formula, space group, functional, remark, top zone-centre optical mode [1/cm], experiment
geikielite (MgTiO₃), -, AM05, without LO-TO splitting, 701, "highest zone-centre phonon = 714 cm⁻¹ (powder, 293 K, Raman spectroscopy)"
zinc-blende AlP, -, vdW-DF3-opt2, without LO-TO splitting, 432, "zone-centre TO phonon = 439 cm⁻¹ (sphalerite, 298 K)"
rock-salt NaI, -, vdW-DF2, without LO-TO splitting, 104, "NaI (Fm-3m): highest zone-centre phonon = 115 cm⁻¹ (film, far-infrared transmission)"
Cs2HfF6, P-3m1, PBE, without LO-TO splitting, 555, -